First-principles data

When Y3Ni4Ga4 [Immm] is calculated with r2SCAN, the shear modulus is 38 GPa and the Young's modulus (Y) is 101 GPa. When Zn5Se4S [R3m] is calculated with Boltzmann equation in r2SCAN, the relative coherence contribution to the lattice thermal conductivity at 300 K (BTE, r2SCAN) is 1.20 %, the anisotropy factor κ_lat(max)/κ_lat(min) at T = 300 K from the BTE with the r2SCAN meta-GGA is 1.18, the minimum over directions of the r2SCAN lattice thermal conductivity (LTC) at 300 K is 13.3 W m⁻¹ K⁻¹, the r2SCAN Boltzmann-equation mean phonon linewidth relative to frequency at 300 K is 1.34 % and the Tr(κ_L)/3 at 300 K from DFT (r2SCAN) and the Boltzmann transport equation is 14.93 W m⁻¹ K⁻¹. We ran r2SCAN on MgZr(BO3)2 [R-3] and found that its ε_elec from r2SCAN is 3.39. We ran r2SCAN+U on CaCr(PO4)2 [C2/m] and found that its crystallographic density D_x is 3.34 g cm⁻³ and its decomposition energy ΔE_d (compound minus competing phases) is 13 meV atom⁻¹. When CaCdF4 [P4/mmm] is calculated with r2SCAN+rVV10, the E_form is -3.4 eV/atom. We ran r2SCAN+U with the gap of HSE06, with independent particles on wolframite-type manganese(II) molybdate [P2/c] and found that its film k at 365 nm is 0.92 and its n_film(365 nm) is 2.81. When ilmenite-type lithium metaarsenate [R-3] (temperature: 300, mass of: Li, mass: 24.3) is calculated with Boltzmann equation in the hybrid HSE06, with Li's mass set to 24.3, the wave-like tunneling fraction of κ_L at 300 K from the HSE06 Boltzmann transport equation with one element's atomic mass altered is 3.00 %, the HSE06-BTE ratio of four-phonon to total scattering for heat-conducting modes at T = 300 K, with the mass of one atomic species altered is 13.0 %, the κ_L-weighted median phonon MFP at 300 K (HSE06 BTE, one element's atomic mass modified) is 49.0 nm, the a-axis lattice thermal conductivity at 300 K (BTE, HSE06, atomic mass of one element modified) is 18.14 W m⁻¹ K⁻¹, the lattice thermal conductivity along the b axis at 300 K from the Boltzmann transport equation in HSE06 with the atomic mass of one element changed is 18.14 W m⁻¹ K⁻¹ and the κ_ph parallel to c at 300 K from the Peierls–Boltzmann equation at the HSE06 level, with one element assigned a different mass is 3.62 W m⁻¹ K⁻¹. We ran r2SCAN+rVV10 on the (100) surface plane of AgInGeSe4 [I-4] and found that its surface energy γ is 0.7 J/m2. When the (31-1) surface plane of Fe2Ni8Ge [C2/m] is calculated with r2SCAN, the WF is 4.4 eV. We ran HSE06 on perovskite gadolinium scandium oxide (remark: without LO-TO splitting) and found that its highest Γ-point phonon frequency is 669 cm⁻¹. In the lab, it shows a highest zone-centre phonon of 669 cm⁻¹ (single crystal, polarized Raman scattering at room temperature). We ran r2SCAN on the (112) surface plane of Hf4NiAs [I422] (no spin) and found that its surface energy γ is 2.0 J/m2. When PrGeO [R-3m] is calculated with G0W0@r2SCAN (remark: 4f levels left out), the minimum vertical gap from one-shot GW before the excitonic correction is 1.42 eV. When half-Heusler NbCoSb is calculated with r2SCAN, the average volume per atom is 18 Å³/atom. When the (100) surface plane of Hf3Zr2Si4 [P4_12_12] is calculated with r2SCAN, the surface energy γ is 2.1 J/m2. When Na8Cd [I4/mmm] is calculated with r2SCAN+rVV10, the E_form is 0.0 eV/atom. We ran HSE06 on Hg4GeS6 [Cc] and found that its theoretical bandgap is 1.1 eV.